rock-salt vanadium monoxide by r²SCAN0 => V/N 10 A^3/atom; vs experiment: volume 8.57 Å³/atom (diffraction)
CaZn2N2 (space group P-3m1) by DFT (PBEsol) => V/N 12 A^3/atom
Cs2ZnGe3S8 (space group P21/c) by RPBE (remark: it relaxed far from the starting structure) => V/N 34 A^3/atom; vs experiment: volume 27.55 Å³/atom (293 K, diffraction)
o-Ni4B3 by DFT (PBE) => V/N 8 A^3/atom; vs experiment: volume 8.36 Å³/atom (diffraction)
rhombohedral cesium germanium triiodide by AM05 => V/N 44 A^3/atom; vs experiment: volume 42.79 Å³/atom (293 K, diffraction)
β-Bi2Mo2O9 by vdW-DF2 => V/N 16 A^3/atom; vs experiment: volume 14.81 Å³/atom (diffraction)
orthorhombic chromium monoboride by vdW-DF-cx => V/N 8 A^3/atom; vs experiment: volume 8.50 Å³/atom (diffraction)
alpha-ThSi2-type LaSi2 (space group I41/amd) by PBE0 => V/N 22 A^3/atom
cristobalite-type boron phosphate (space group I-4) by SCAN => V/N 10 A^3/atom; vs experiment: volume 10.38 Å³/atom (diffraction)
PbBiO2Cl (space group Cmcm) by B3LYP => V/N 21 A^3/atom; vs experiment: volume 19.49 Å³/atom (diffraction)
MnIrSn (space group F-43m) by HSE06 hybrid DFT => V/N 20 A^3/atom; vs experiment: volume 19.69 Å³/atom (diffraction)
L21 Ru2MnGe by r²SCAN+D4 => V/N 13 A^3/atom